compound & symmetry & method & computed band-gap energy [eV] & experiment \\
\hline
NaAg₂TcBr₈ & P2/m & HSE06 & 0.19 & - \\
AgCuI2 & Pmn21 & HSE06 & 2.44 & - \\
AuCOCl & Cmcm & HSE06 & 3.25 & - \\
Rb₂SeS₃ & C2/c & HSE06 & 1.74 & - \\
NaBaPO4 & P3m1 & HSE06 & 6.49 & - \\
CsTl2ScI6 & R3 & r2SCAN+rVV10 & 2.39 & - \\
Rb₃Mg₂Cl₇ & I4/mmm & HSE06 & 6.16 & - \\
C₁₅H₁₅BF₄N₂ & P2₁ & HSE06 & 3.70 & - \\
Ga₂BiP & I4̄2d & HSE06 & 0.55 & - \\
C₈H₉NO₃ & P1̄ & HSE06 & 3.48 & - \\
TaO₂ & P2₁/c & HSE06 & 0.94 & TaO2 (P42/mnm): band gap = 0.3 eV (film, spectroscopic ellipsometry) \\
Ba₈CaB₆N₁₂ & Pm3̄m & HSE06 & 3.26 & - \\